DFT results

At the r2SCAN level, S_Po in FrLiPo2Zn [I-4m2, #119] (site fraction 1/10) shows a substitutional energy of -0.87 eV.

According to PBEsol, V_O^× (5-fold site) in Ba2CaMoO6 [C2/m, #12] (30 atoms per supercell) has an average outward relaxation of the first-neighbor shell around the defect of 0.114 Å and a largest displacement magnitude among host-lattice atoms of 0.894 Å.

According to r2SCAN, the (10-10) facet of IrLa3Pd2Sn3 [P-62m, #189] (slab thickness = 13.1 Å) has an average DOS within approximately ±0.2 eV of the Fermi level of 0.418 states/eV per atom.

At the AM05 level, Ta_Hf in As4CaHfY2 [P2/m, #10] (site fraction 1/4) shows an average DOS within approximately ±0.4 eV of the Fermi level of 0.199 states/eV per atom.

At the BEEF-vdW level, Nb_Ta in PdSe6Ta2 [C2/m, #12] (site fraction 1/6) shows a substitutional energy of -0.12 eV.

According to LDA, the (110) facet of Cu2GeHgS2Se2 [Fmm2, #42] (slab thickness = 14.0 Å) has a calculated electronic band gap of 0.00 eV.

At the PBEsol level, the (010) facet of AuLaPdSn2 [P21/m, #11] (slab thickness = 4.6 Å) shows a specific surface energy of 0.98 J/m2.

According to SOGGA, chalcopyrite MgSiP2 [I-42d] has a calculated widest DOS gap near the Fermi level E_F of 1.137 eV and a calculated E_LUMO − E_HOMO of 1.137 eV. In the lab, it shows a band gap of 2.34 eV (chalcopyrite, UV-vis-NIR transmittance).

According to PBEsol, the (0001) facet of AcAt3 [P63/m, #176] (slab thickness = 7.4 Å) has an electron affinity (EA) of 3.45 eV.

At the r2SCAN+D4 level, the (100) facet of Bi3InTe4 [I4/mmm, #139] (slab thickness = 9.6 Å) shows an average DOS within approximately ±0.2 eV of the Fermi level of 0.422 states/eV per atom.

At the PBEsol0 level, Ba_Fr in F3FrK2 [P-3m1, #164] (site fraction 1/9) shows a max. atomic spin moment m_s of 0.015 Bohr magnetons.

According to PBEsol, SSe2Y2 [Immm, #71] has a calculated electronic band gap of 0.89 eV.

At the r2SCAN+rVV10 level, Sb_Ti (site 2 of 2) in D024 Pd3Ti [P63/mmc, #194] (site fraction 1/12) shows an average DOS within approximately ±0.4 eV of the Fermi level of 0.401 states/eV per atom.

According to SOGGA, Sn_Sb in La5Ni2Sb [Fmmm, #69] (site fraction 1/4) (remark: doubtful: it includes the strain energy of another functional's geometry) has a substitutional energy of 0.59 eV.

At the vdW-DF-cx level, V_Hf^× in a sheet of Hf2Se6Ta (27-atom cell, chemical potentials of the pure elements) (remark: doubtful: it includes the strain energy of another functional's geometry) shows a formation energy of 5.03 eV.

At the rev-vdW-DF2 level, the (001) facet of CaIn2Ni2 [C2/m, #12] (slab thickness = 9.7 Å) (remark: doubtful) shows an average DOS within approximately ±0.2 eV of the Fermi level of 0.668 states/eV per atom.